First-principles data

Formula	Space group	Case	Theory	Remark	Result	measured
Cd<sub>2</sub>HgZnSe<sub>4</sub>	I-4	-	DFT (r2SCAN)	-	mass per unit volume 6.127 g/cm³; average nearest-neighbour interatomic distance 2.537 angstrom; a 6.028 angstrom; lattice constant c 12.03 angstrom; average nearest-neighbor distance around Hg (CN = 4) 2.672 angstrom; average nearest-neighbor distance around Cd (CN = 4) 2.655 angstrom	-
yttrium orthoniobate	Cmmm	-	DFT (r2SCAN)	-	V/N 13 A^3/atom	YNbO4 (C2/c): volume = 12.36 Å³/atom (diffraction)
RbScTe2	R-3m	-0.5% uniaxial strain along [1-100]	DFT (LDA)	-	V/N 31 A^3/atom	-
Co3CdN	Pm-3m	-	BEEF-vdW	-	enthalpy of formation 0.1 eV per atom	-
Ti3Au	P4/mmm	+1% biaxial strain in the (001) plane	hybrid DFT (HSE06)	without LO-TO splitting	top zone-centre optical mode 263 1/cm	-
ZnSb<sub>2</sub>	I4<sub>1</sub>22	using the CdSb<sub>2</sub> cell parameters	DFT (PBEsol)	-	density of states within about 0.2 eV of the Fermi energy 0.192 states/eV per atom	-
boron(III) chloride	P6<sub>3</sub>/m	-	PET-OMat-S+D3(BJ) (machine-learned potential)	-	V/N 27 A^3/atom	volume = 26.21 Å³/atom (diffraction)
CaLi<sub>2</sub>InS<sub>4</sub>	I-42m	-	DFT (r2SCAN)	-	enthalpy of formation -1.3 eV per atom	-
BaLa<sub>3</sub>Pd	Pm-3m	-	DFT (r2SCAN)	-	V/N 41 A^3/atom	-
Cs<sub>2</sub>K<sub>2</sub>ZnP<sub>2</sub>	R-3m	+1.5% (11-20) biaxial strain, out-of-plane dimension fixed	DFT (r2SCAN)	-	softest optical mode frequency at q = 0 (negative if unstable) 39.32 1/cm; average high-frequency dielectric constant 4.445; n<sub>∞</sub> (orientational average) 2.108	-
ordered Cd<sub>0.5</sub>Zn<sub>0.5</sub>S	P-4m2	+0.8% axial strain in the [001] direction	DSH	-	computed smallest valence-to-conduction band gap at the same k-point 2.945 eV	-
L12 MnPt<sub>3</sub>	Pm-3m	biaxially strained by +0.8% in the (110) plane	HLE17	-	computed band gap 0.0 eV	-
VMoF<sub>6</sub>	R-3	-	DFT (r2SCAN)	-	enthalpy of formation -2.9 eV per atom	-
Sr₃AsBr₃	Pm-3m	-	DFT (r2SCAN)	-	computed band gap 1.9 eV	-
Mg<sub>2</sub>PbGeP<sub>4</sub>	I-4	-	MACE-MPA-0 (machine-learned potential)	-	second-order elastic constant C<sub>44</sub> 25.02 GPa; Poisson's ratio (Voigt–Reuss–Hill average) 0.367; longitudinal sound velocity v<sub>l</sub> (polycrystalline) 4.848 km/s; S-wave velocity of the polycrystalline material 2.222 km/s; elastic Debye temperature θ<sub>D</sub> 255.8 K	-
ScTiMn<sub>4</sub>	F-43m	biaxially strained by -3% in the (111) plane	WC	-	net magnetic moment μ 0.2 μB per atom	-
indium monoarsenide	P4<sub>2</sub>/mnm	-	SCAN+rVV10	-	V/N 30 A^3/atom	InAs (F-43m): volume = 27.79 Å³/atom (diffraction)
Cd<sub>2</sub>Pb<sub>3</sub>S<sub>3</sub>Se<sub>2</sub>	Imm2	-	PET-OMAD-S (machine-learned potential)	without LO-TO splitting	top zone-centre optical mode 247 1/cm	-
In<sub>2</sub>B<sub>4</sub>P<sub>3</sub>Sb<sub>3</sub>	P3m1	-	DFT (PBEsol)	-	softest optical mode frequency at q = 0 (negative if unstable) 37.81 1/cm	-
Cs<sub>3</sub>RbPd<sub>2</sub>Te<sub>4</sub>	C2	at 2 GPa	DFT (r2SCAN)	doubtful	static k value 9	-
Ag<sub>2</sub>CdSiSeTe<sub>3</sub>	Cm	biaxially strained by -3.6% in the (100) plane	hybrid DFT (HSE06)	-	softest optical mode frequency at q = 0 (negative if unstable) 25.82 1/cm	-
ordered Mg<sub>0.375</sub>Zn<sub>0.625</sub>O	P3m1	-	SOGGA	-	enthalpy of formation -1.9 eV per atom	-
Cs<sub>2</sub>Cd<sub>2</sub>SSe<sub>2</sub>	C2/m	biaxially strained by -2% in the (100) plane	DFT (PBEsol)	without LO-TO splitting	top zone-centre optical mode 336 1/cm	-
PbS2	I4/mcm	+3.6% uniaxial strain along [100]	SCAN+rVV10	-	elastic strain energy 3.701 meV atom⁻¹; axial stress under uniaxial loading (tensile positive) 1.405 GPa	-
ullmannite-type IrSbSe	-	-	DFT (PBEsol)	-	V/N 20 A^3/atom	-
Mg<sub>2</sub>Rh<sub>2</sub>P	P4/mbm	-	DFT (PBEsol)	doubtful: the cell is unstable against strain in DFT	second-order elastic constant C<sub>11</sub> 186.5 GPa; second-order elastic constant C<sub>12</sub> 207.1 GPa; second-order elastic constant C<sub>13</sub> 66.02 GPa; second-order elastic constant C<sub>33</sub> 175.8 GPa; second-order elastic constant C<sub>44</sub> 39.12 GPa	-
In2Ga2STe3	P3m1	-	r2SCAN+D3(BJ)	-	softest optical mode frequency at q = 0 (negative if unstable) 17.04 1/cm	-
Y<sub>2</sub>AlN<sub>3</sub>	Immm	biaxially strained by +1.6% in the (010) plane	hybrid DFT (HSE06)	-	computed band gap 1.6 eV	-
W	Im-3m	-0.5% uniaxial strain along [111]	DFT (PBEsol)	-	room-temperature resistivity 5 μΩ cm	unstrained W (bcc, Im-3m): resistivity = 5.6 μΩ cm
InGa<sub>2</sub>PAs<sub>2</sub>	Imm2	-	HSE12	-	V/N 24 A^3/atom	-
Ba<sub>2</sub>ZrPtO<sub>6</sub>	Fm-3m	-	DD-r2SCANH+SOC	-	computed smallest valence-to-conduction band gap at the same k-point 3.606 eV	-
La2WN4	Fddd	-	DFT (r2SCAN)	-	V/N 17 A^3/atom	-